DFT results

Task: estimate the HSE06 hybrid DFT result for the P(Se) defect in rhombohedral Ag3TeSe3Br (space group R3m, No. 160) (1/12 substitution).
Answer: calculated largest spacing between adjacent energy levels near the Fermi level 0.852 eV, calculated ε(lowest unoccupied) − ε(highest occupied) 0.852 eV, net spin magnetic moment per cell 1 Bohr magnetons and largest local spin magnetic moment μ_spin 0.391 Bohr magnetons

Task: estimate the DFT (PBEsol) result for the S(F) defect in tetragonal BaCuSeF (space group P4/nmm, No. 129) (1/8 substitution).
Answer: calculated largest spacing between adjacent energy levels near the Fermi level 1.407 eV and calculated ε(lowest unoccupied) − ε(highest occupied) 0.000 eV
In the lab, BaCuSeF (P4/nmm) shows a band gap of 3.0 eV (298 K, bulk sample, undoped).

Q: What does r2SCAN+D3(BJ)-ATM give for vanadium on the Nb site in rhombohedral ZrNb3O6 (space group R-3, No. 148) (1/12 substitution)?
A: The calculated largest spacing between adjacent energy levels near the Fermi level is 1.121 eV and the calculated ε(lowest unoccupied) − ε(highest occupied) is 1.121 eV.

Task: estimate the r2SCAN meta-GGA result for the neutral V(Mg) defect (site 1 of 2) in monoclinic ordered Mg0.25Zn0.75S0.875Se0.125 (space group Cm, No. 8) (32 atoms per supercell) (remark: doubtful: the moment doesn't fit the electron count, so bands are partly filled on this k-mesh).
Answer: calculated largest spacing between adjacent energy levels near the Fermi level 2.364 eV and calculated ε(lowest unoccupied) − ε(highest occupied) 0.000 eV

Q: What does vdW-DF give for the neutral V(Se) defect (site 2 of 3) in triclinic ZnGa2SSe3 (space group P1, No. 1) (35 atoms per supercell)?
A: The calculated largest spacing between adjacent energy levels near the Fermi level is 1.768 eV and the calculated ε(lowest unoccupied) − ε(highest occupied) is 1.768 eV.

Q: What does HSE06 hybrid DFT give for In7GaAs8 (space group Cm)?
A: The calculated largest spacing between adjacent energy levels near the Fermi level is 0.425 eV and the calculated ε(lowest unoccupied) − ε(highest occupied) is 0.425 eV.

Task: estimate the DD-r2SCANH result for β-selenious anhydride (space group Pmc21, No. 26).
Answer: calculated largest spacing between adjacent energy levels near the Fermi level 6.243 eV and calculated ε(lowest unoccupied) − ε(highest occupied) 6.243 eV

Task: estimate the DD-RSH-CAM+SOC result for the Te(Se) defect (next to 4 Zn) in triclinic ordered Cd0.125Zn0.875S0.75Se0.25 (space group P1, No. 1) (1/4 substitution).
Answer: calculated largest spacing between adjacent energy levels near the Fermi level 2.812 eV and calculated ε(lowest unoccupied) − ε(highest occupied) 2.812 eV

Task: estimate the LDA+U result for CuC2N3 (space group Cmcm).
Answer: calculated largest spacing between adjacent energy levels near the Fermi level 2.446 eV and calculated ε(lowest unoccupied) − ε(highest occupied) 2.446 eV

Task: estimate the HSE06 hybrid DFT result for the W(Y) defect in fergusonite-type yttrium vanadate (1/4 substitution) (remark: doubtful).
Answer: calculated largest spacing between adjacent energy levels near the Fermi level 0.828 eV
When undoped YVO4 (zircon, I41/amd) is measured, the band gap is 3.8 eV (single crystal, optical absorption and reflectance).

Q: What does r2SCAN meta-GGA give for the Sc(Ba) defect (10-fold site) in orthorhombic Ba2CdS3 (space group Pnma, No. 62) (1/16 substitution)?
A: The calculated largest spacing between adjacent energy levels near the Fermi level is 2.437 eV and the calculated ε(lowest unoccupied) − ε(highest occupied) is 0.000 eV.

Q: What does HSE06 hybrid DFT give for the Sn(P) defect (next to 1 Al and 3 In) in monoclinic ordered In0.75Al0.25P0.5Sb0.5 (space group Pm, No. 6) (1/8 substitution)?
A: The calculated largest spacing between adjacent energy levels near the Fermi level is 0.425 eV and the calculated ε(lowest unoccupied) − ε(highest occupied) is 0.000 eV.

Q: What does HSE06 hybrid DFT give for Cl substituting for O (site 2 of 4) in Cu3V2O8 (space group P21/c) (1 in 16) (remark: not the ground state; doubtful)?
A: The calculated largest spacing between adjacent energy levels near the Fermi level is 1.748 eV, the calculated ε(lowest unoccupied) − ε(highest occupied) is 0.384 eV, the net spin magnetic moment per cell is 5 Bohr magnetons and the largest local spin magnetic moment μ_spin is 0.735 Bohr magnetons.
When undoped Cu3V2O8 (phase not stated) is measured, the band gap is 2.28 eV (hydrothermal synthesis with PVP).

Q: What does HSE06+D3(BJ) give for the neutral S(Te) defect in trigonal Hf3S5Te (space group P31m, No. 157) (54 atoms per supercell)?
A: The calculated largest spacing between adjacent energy levels near the Fermi level is 1.558 eV and the calculated ε(lowest unoccupied) − ε(highest occupied) is 1.558 eV.

Task: estimate the HSE12s result for the Cl(O) defect (site 4 of 6) in monoclinic TaNbO5 (space group P2/m, No. 10) (1/20 substitution).
Answer: calculated largest spacing between adjacent energy levels near the Fermi level 2.277 eV, calculated ε(lowest unoccupied) − ε(highest occupied) 1.044 eV, net spin magnetic moment per cell 1 Bohr magnetons and largest local spin magnetic moment μ_spin 0.299 Bohr magnetons

Task: estimate the r2SCAN0 result for triclinic ordered In0.125Ga0.875Te0.125Se0.875 (space group P1, No. 1).
Answer: calculated largest spacing between adjacent energy levels near the Fermi level 2.324 eV and calculated ε(lowest unoccupied) − ε(highest occupied) 2.324 eV

Task: estimate the HSE06 hybrid DFT result for trigonal ordered Cd0.25Zn0.75S0.75Se0.25 (space group P3m1, No. 156).
Answer: calculated largest spacing between adjacent energy levels near the Fermi level 1.772 eV and calculated ε(lowest unoccupied) − ε(highest occupied) 1.772 eV

Task: estimate the HSE06 hybrid DFT result for tetragonal Li5PS (space group P4/mmm, No. 123).
Answer: calculated largest spacing between adjacent energy levels near the Fermi level 2.115 eV and calculated ε(lowest unoccupied) − ε(highest occupied) 2.115 eV

Task: estimate the LAK result for Pb3Hf2TiO9 (space group P3m1).
Answer: calculated largest spacing between adjacent energy levels near the Fermi level 3.360 eV and calculated ε(lowest unoccupied) − ε(highest occupied) 3.360 eV

Q: What does B1WC give for a neutral O vacancy (site 1 of 6) in Hf3ZrO8 (space group Amm2) (24-atom cell)?
A: The calculated largest spacing between adjacent energy levels near the Fermi level is 3.055 eV and the calculated ε(lowest unoccupied) − ε(highest occupied) is 2.250 eV.

Q: What does HSE06 hybrid DFT give for the As(Bi) defect in trirutile-type MgBi2O6 (with 6.25% arsenic)?
A: The calculated largest spacing between adjacent energy levels near the Fermi level is 1.187 eV and the calculated ε(lowest unoccupied) − ε(highest occupied) is 1.187 eV.
In experiments on MgBi2O6 (P42/mnm), the band gap is 1.8 eV (approximate, n-type conducting).

Task: estimate the HSE06 hybrid DFT result for the neutral Na(Au) defect in cubic NaAu3TiTe4 (space group P-43m, No. 215) (36 atoms per supercell).
Answer: calculated largest spacing between adjacent energy levels near the Fermi level 1.606 eV and calculated ε(lowest unoccupied) − ε(highest occupied) 1.606 eV

Q: What does HSE06 hybrid DFT give for the Ga(Zn) defect (site 1 of 2) in orthorhombic ZnTe (zinc telluride) (space group Pmmn, No. 59) (1/12 substitution)?
A: The calculated largest spacing between adjacent energy levels near the Fermi level is 1.275 eV and the calculated ε(lowest unoccupied) − ε(highest occupied) is 0.000 eV.
As measured, undoped ZnTe (F-43m) has a band gap of 2.29 eV (298 K).

Q: What does HISS+SOC give for the Zn(Hg) defect in monoclinic Cu2HgSiSeTe3 (space group Cm, No. 8) (1/4 substitution)?
A: The calculated largest spacing between adjacent energy levels near the Fermi level is 1.037 eV and the calculated ε(lowest unoccupied) − ε(highest occupied) is 1.037 eV.

Q: What does GW (G0W0 from HSE06) give for orthorhombic BaHOCl (space group Pnma, No. 62)?
A: The calculated largest spacing between adjacent energy levels near the Fermi level is 7.819 eV and the calculated ε(lowest unoccupied) − ε(highest occupied) is 7.819 eV.

Task: estimate the r2SCAN+rVV10 result for the Ge(Al) defect (site 2 of 2) in tetragonal ordered In0.25Ga0.25Al0.5P (space group I-4, No. 82) (1/10 substitution).
Answer: calculated largest spacing between adjacent energy levels near the Fermi level 1.745 eV and calculated ε(lowest unoccupied) − ε(highest occupied) 0.000 eV

Q: What does HSE06 hybrid DFT give for the Cu(Cd) defect in monoclinic CdZn2Te3 (space group Cc, No. 9) (1/6 substitution)?
A: The calculated largest spacing between adjacent energy levels near the Fermi level is 1.848 eV and the calculated ε(lowest unoccupied) − ε(highest occupied) is 0.000 eV.

Q: What does MS0 give for rhombohedral ZnAlPS (space group R3m, No. 160)?
A: The calculated largest spacing between adjacent energy levels near the Fermi level is 2.797 eV and the calculated ε(lowest unoccupied) − ε(highest occupied) is 2.797 eV.

Task: estimate the r2SCAN meta-GGA result for the neutral O(i) defect in orthorhombic CaPbTi2O6 (space group Amm2, No. 38) (40 atoms per supercell).
Answer: calculated largest spacing between adjacent energy levels near the Fermi level 2.620 eV and calculated ε(lowest unoccupied) − ε(highest occupied) 2.620 eV

Task: estimate the r2SCANh result for the Cs(K) defect (site 2 of 2) in monoclinic K2Cu2GeS4 (space group P2/c, No. 13) (1/8 substitution).
Answer: calculated largest spacing between adjacent energy levels near the Fermi level 2.459 eV and calculated ε(lowest unoccupied) − ε(highest occupied) 2.459 eV
Experimentally, undoped K2Cu2GeS4 (monoclinic) has a band gap of 2.3 eV (single crystal).

Task: estimate the HSE06+D3(BJ) result for the Hf(Ga) defect in rhombohedral GaS (gallium monosulfide) (space group R-3m, No. 166) (1/14 substitution).
Answer: calculated largest spacing between adjacent energy levels near the Fermi level 1.583 eV and calculated ε(lowest unoccupied) − ε(highest occupied) 0.000 eV
Experiment gives GaS (3-layer polytype, R-3m) a band gap of 2.55 eV (film, room-temperature photoluminescence).

Task: estimate the HSE06 hybrid DFT result for the neutral Sb(Bi) defect in monoclinic Li2BiSbTe4 (space group P2/m, No. 10) (32 atoms per supercell).
Answer: calculated largest spacing between adjacent energy levels near the Fermi level 1.247 eV and calculated ε(lowest unoccupied) − ε(highest occupied) 1.247 eV